DFT results

compound & symmetry & case & functional & remark & result & experiment \\
\hline
Zn2C & Pnnm & on the lattice of Cu2C & GGA-PBEsol & - & mean distance to the nearest neighbour 1.948 Å; mean distance from the Zn site to its 3 nearest neighbours 2.020 Å & - \\
Mn3AuZn2 & P-3m1 & - & LAK & - & magnetic moment 1.95 μB per atom & - \\
ScBiO2S & I4mm, No. 107 & - & PW91 & - & electron effective mass 0.50 electron masses & - \\
In3Al3P5As & P3m1 & - & GGA-PBEsol & - & hole mass (harmonic mean over directions) 0.260 m_e & - \\
HfSnO4 & I41/a & - & r²SCAN & - & volume 11.2 Å³ per atom & - \\
MgCdZnO3 & P2_1, No. 4 & biaxial ε_∥ = -3%, (001) plane & r²SCAN & doubtful & hole mass (harmonic mean over directions) 0.907 m_e & - \\
AlPN2 & - & freestanding sheet & HSE & - & computed band gap 2.75 eV & - \\
PdPt3 & P4/mmm & - & PW91 & - & formation energy -0.02 eV per atom & - \\
Ba2PbHfO6 & Fm-3m, No. 225 & - & MACE-MPA-0 (machine-learned potential) & - & shear modulus (Hill average) 72.73 GPa; Young's modulus (Hill average) 185.2 GPa; elastic constant C11 242.0 GPa; elastic constant C12 83.53 GPa; elastic constant C44 68.69 GPa; Poisson's ratio (Hill average) 0.274 & - \\
LuPrSn6 & P4/mmm, No. 123 & biaxial ε_∥ = +1.6%, (001) plane & r²SCAN & - & computed band gap 0.00 eV & - \\
KCuH3 & Pm-3m, No. 221 & - & GGA-PBEsol & doubtful & density of states within about 0.2 eV of the Fermi level 0.141 states/eV per atom & - \\
Fe2Co3Pt3 & P-4m2, No. 115 & biaxial ε_∥ = +0.8%, (001) plane & GGA-PBE & - & magnetic moment 1.54 μB per atom & - \\
ScInGaBN4 & P2/m, No. 10 & - & PET-OMat-S (machine-learned potential) & - & bulk modulus 111 GPa & - \\
Zn3In2S6 & P3m1, No. 156 & +0.75% strain applied along the [1-100] axis & r2SCAN+D3(BJ) & - & volume 21.3 Å³ per atom & unstrained Zn3In2S6 (P3m1): volume 22.29 Å³/atom (diffraction) \\
2H delafossite copper indium oxide & - & biaxial ε_∥ = +3.6%, (0001) plane & GW (G₀W₀@PBE) & - & computed smallest direct gap 1.469 eV & - \\
Ag5CuSn2 & Pm & -0.5% uniaxial strain along [001] & LDA & - & volume 16.9 Å³ per atom & - \\
ordered Si2.5Ge0.5N4 & Pm, No. 6 & -3% strain applied along the [100] axis & PW91 & - & computed band gap 3.82 eV & - \\
Mo & P63/mmc & at 6 GPa & LDA & - & volume 15.0 Å³ per atom & Mo (Im-3m) at ambient pressure: volume 15.59 Å³/atom (diffraction) \\
2H-tungsten disulfide & - & - & rev-vdW-DF2 & - & density 7.633 g/cm³; mean distance to the nearest neighbour 2.416 Å; lattice constant a 3.170 Å; lattice constant c 12.40 Å; shortest distance from W to another atom 2.416 Å & density 7.5 g/cm³ (tungstenite, hexagonal, 283 K), a = 3.164, c = 12.35 Å (hexagonal P63/mmc) \\
hcp cadmium & - & external pressure of 6 GPa & GGA-PBEsol & - & density of states within about 0.2 eV of the Fermi level 0.196 states/eV per atom; mean Fermi velocity 14.32 10⁵ m/s & - \\
Ba2ZrTiO6 & P4/mmm, No. 123 & biaxial ε_∥ = -0.8%, (100) plane & GGA-PBEsol & - & lattice constant c 4.073 Å; density 6.290 g/cm³; mean distance to the nearest neighbour 2.166 Å; shortest distance from Zr to its first shell of neighbours 2.037 Å; longest distance from Zr to its first shell of neighbours 2.097 Å; strain normal to the (100) plane 0.518 % & - \\
NbWO4 & Cmmm, No. 65 & biaxial ε_∥ = -1.6%, (100) plane & PET-MAD-S 1.6 (machine-learned potential) & - & volume 11.1 Å³ per atom & - \\
Ti2SiGe & P21/m & +1% biaxial strain in the (001) plane & GGA-PBEsol & - & density of states within about 0.4 eV of the Fermi level 0.455 states/eV per atom; energy relative to the unstrained cell 2.486 meV/atom; mean in-plane stress, positive in tension 2.550 GPa & - \\
Pd (palladium) & Fm-3m, No. 225 & - & GFN1-xTB (tight binding) & - & volume 15.8 Å³ per atom & volume 14.75 Å³/atom (diffraction) \\
ordered Sn0.25Ge0.75O2 & C2/m, No. 12 & - & SevenNet-0 (machine-learned potential) & - & formation energy -1.64 eV per atom & - \\
GaAl2As3 & P3m1, No. 156 & - & PET-OMat-S (machine-learned potential) & - & volume 23.6 Å³ per atom & - \\
alpha-Ti3Au & - & - & GGA-PBEsol & - & Poisson's ratio (Hill average) 0.413; longitudinal speed of sound in a polycrystal 4.596 km/s; transverse speed of sound in a polycrystal 1.768 km/s; elastic Debye temperature 235.8 K & - \\
NbW3Se8 & Pmm2, No. 25 & -1% strain applied along the [100] axis & PBE+D3(BJ) & - & density of states within about 0.4 eV of the Fermi level 0.270 states/eV per atom; energy relative to the unstrained cell 1.231 meV/atom; uniaxial stress, positive in tension -1.875 GPa & - \\
LaScAl2O6 & P21/c & - & GGA-PBE & - & volume 12.3 Å³ per atom & - \\
ordered Cd0.5Hg0.5S & P3m1, No. 156 & (10-10)-plane biaxial strain: -3.6%, cell clamped out of plane & HSE06@PBE & - & computed band gap 1.26 eV & - \\
Sr2WMoO6 & Fm-3m, No. 225 & - & r²SCAN & doubtful: differences from other cells or methods may come from unequal k-meshes, smearings or other settings & largest spin moment on one atom 1.246 μB & - \\
TaS2 (tantalum disulfide) & - & freestanding sheet & WC & without LO-TO splitting & highest zone-center phonon 392 cm⁻¹ & - \\